DFT results

* In3Mg20La6 (space group R-3m): r²SCAN volume 26 Å³ per atom
* Ru3Pt2 (space group R3m): r²SCAN volume 14 Å³ per atom
* fluorite-type CoSi2: OFR2 volume 13 Å³ per atom [observed: volume = 12.87 Å³/atom (diffraction)]
* Al15YN16 (space group Pmm2): r²SCAN volume 11 Å³ per atom
* pyrochlore Ti2La2O7 (space group Fd-3m): HSE06 volume 13 Å³ per atom [observed: Ti2La2O7 (P21): volume = 12.65 Å³/atom (diffraction)]
* Be8B2Cl5F17 (space group Pm): r²SCAN volume 17 Å³ per atom
* SrP3 (space group C2/m): r²SCAN volume 22 Å³ per atom
* Sr24WSi7O8 (space group Pm): r²SCAN+rVV10 volume 26 Å³ per atom
* Be2HgTe3 (space group Cmc21): r²SCAN+rVV10 volume 26 Å³ per atom
* PbRb2Te2 (space group Ibam): r²SCAN volume 47 Å³ per atom
* TeO2 (space group Ia-3): r²SCAN+rVV10 volume 15 Å³ per atom [observed: TeO2 (P41212): volume = 14.70 Å³/atom (diffraction)]
* Cu24AsSe9S2 (space group P1): r²SCAN volume 16 Å³ per atom
* Ge16O (space group Cm), nonmagnetic calculation: r²SCAN volume 22 Å³ per atom
* CoSc2Ge6 (space group Cmce): r²SCAN volume 17 Å³ per atom
* GaFe3C (space group R-3m): r²SCAN volume 11 Å³ per atom
* Ta5Zr6C10O2 (space group P-3m1): r²SCAN volume 12 Å³ per atom